Calculated properties

Crystal	Space group	System	lab value	Method	Result
corundum-type Ta2Mg4O9	-	P-3c1 ordered phase, 67% dissimilar pairs	Ta2Mg4O9 (P-3c1): a = 5.165, c = 14.046 Å (diffraction)	PBEsol	mass density 6.140 g/cm3; mean NN distance 1.984 Å; length of lattice vector a 5.187 Å; length of lattice vector c 14.00 Å
PdRuY	Imma, orthorhombic	-	-	r2SCAN	mass density 9.029 g/cm3; mean NN distance 2.740 Å; length of lattice vector a 5.022 Å; unit-cell parameter b 5.409 Å; length of lattice vector c 8.028 Å; average Pd-site bond length (6 nearest neighbors) 2.719 Å
AgCo3Al	R3m, rhombohedral	-	-	r2SCAN	mass density 8.079 g/cm3; mean NN distance 2.497 Å; length of lattice vector a 2.657 Å; length of lattice vector c 31.43 Å; average Al-site bond length (12 nearest neighbors) 2.588 Å
TiAg2SSe2	Cmc21, orthorhombic	-	-	r2SCAN	mass density 5.255 g/cm3; mean NN distance 2.406 Å; length of lattice vector a 11.81 Å; unit-cell parameter b 7.024 Å; length of lattice vector c 6.909 Å; average Ti-site bond length (4 nearest neighbors) 2.353 Å
TlHO	P-1, triclinic	-	TlHO (monoclinic): density 7.45 g/cm³	rev-vdW-DF2	mass density 7.155 g/cm3; mean NN distance 1.746 Å; length of lattice vector a 3.585 Å; unit-cell parameter b 3.597 Å; length of lattice vector c 9.211 Å; average Tl-site bond length (3 nearest neighbors) 2.241 Å
Co2Pt5Zr	I4/mmm, tetragonal	(100)-layered antiferromagnetic order	-	PBEsol	mass density 16.98 g/cm3; mean NN distance 2.637 Å
Sc5AgSe8	I-4	-	-	HSE06	mass density 4.857 g/cm3; mean NN distance 2.644 Å; length of lattice vector a 9.187 Å; length of lattice vector c 7.813 Å; average Sc-site bond length (8 nearest neighbors) 2.940 Å
RuTi6TeSe	P-62m, hexagonal	-	-	r2SCAN	mass density 6.480 g/cm3; mean NN distance 2.613 Å; length of lattice vector a 7.179 Å; length of lattice vector c 6.831 Å